DFT results

* monoclinic copper germanium sulfide, ε_[001] = +1.6%, uniaxial: r2SCAN+D3(BJ) calculated smallest valence-to-conduction band gap at the same k-point 0.456 eV; vs lab value: unstrained Cu2GeS3 (Cc): band gap = 1.59 eV (exciton photoluminescence)